HSEsol run on indium(III) antimonide (InSb) [I41/amd] (remark: doubtful: it relaxed to a cell whose proportions differ from the given one's by over 8%) finished: volume = 26 Å³ per atom; vs observed: InSb (F-43m): volume 33.85 Å³/atom (diffraction)
optB88-vdW run on Cd3Pd [I4/mmm] finished: density of states within about 0.2 eV of the Fermi level = 0.305 states/eV per atom, mean Fermi velocity = 10.32 10⁵ m/s
MS-PBEl run on NbW [Pmm2] (remark: doubtful: it includes the strain energy of another functional's geometry) finished: formation energy = 0.1 eV per atom
HSE06 run on manganese aluminum germanide (MnAlGe) [I4mm], at the lattice parameters of MnAlSi finished: theoretical band gap = 1.9 eV; vs observed: unstrained MnAlGe (P4/nmm): band gap 0 eV (metallic, no gap)
HSE06 run on PtN2O2 [R-3m], at a pressure of 3 GPa finished: theoretical band gap = 3.4 eV
r2SCAN run on MgCdS2 [R3m], under uniaxial strain of +0.5% in the [0001] direction finished: lowest optical phonon at the zone centre (negative if imaginary) = 60.86 cm⁻¹, mean lattice thermal conductivity at 300 K = 13.24 W/(m K), lattice thermal conductivity across the c axis at 300 K = 14.99 W/(m K), lattice thermal conductivity along the c axis at 300 K = 9.722 W/(m K), mean lattice thermal conductivity at 300 K with a single isotope of each element = 13.78 W/(m K)
PBEsol run on CuAlSiO4 [Imma] finished: lowest optical phonon at the zone centre (negative if imaginary) = -69.22 cm⁻¹
PET-OMat-S (machine-learned potential) run on InAlNSb [P3m1] finished: volume = 22 Å³ per atom